Computed values

Compound	Symmetry	Theory	Calculated band gap [eV]	expt.
NaO$_4$RbTe	P6$_3$, No. 173	DFT-HSE06	4.64	-
Al$_2$Ni$_3$Sc	P6/mmm, No. 191	DFT-r2SCAN	0.00	-
Sr2AuIn	P4/mmm	DFT-r2SCAN	0.00	-
C$_{24}$H$_{12}$I$_4$N$_2$	P-1, No. 2	DFT-HSE06	2.06	-
HO$_6$RbV$_2$	C2/c, No. 15	DFT-HSE06	4.77	-
Ba$_4$Cu$_6$O$_{13}$Y$_2$	Fmmm, No. 69	r2SCAN+U	1.04	-
Cl$_4$F$_2$K$_2$Ru	C2/m, No. 12	DFT-HSE06	2.41	-
C16H10Cl2N2O4	P21/c	DFT-HSE06	1.81	-
RbAg2PS4	I-42m	DFT-HSE06	2.27	-
BiCaF$_5$	P2$_1$/c, No. 14	DFT-r2SCAN	5.04	-
AlCuMn$_2$	P4mm, No. 99	DFT-r2SCAN	0.00	-
CsMo6Se7	R-3	DFT-r2SCAN	0.00	band gap = 0 eV (a metal, no gap)
Cl$_5$I$_2$Nb	I4mm, No. 107	DFT-HSE06	0.00	-
BiC$_2$LiO$_6$	R-3, No. 148	DFT-HSE06	5.18	-
BiNSr$_3$	Pm-3m, No. 221	GW (G0W0 from r2SCAN)	1.09	optical gap = 0.89 eV (at an unstated temperature, by diffuse reflectance, on a powder)
CuF$_6$Te	C2/c, No. 15	DFT-HSE06	3.08	-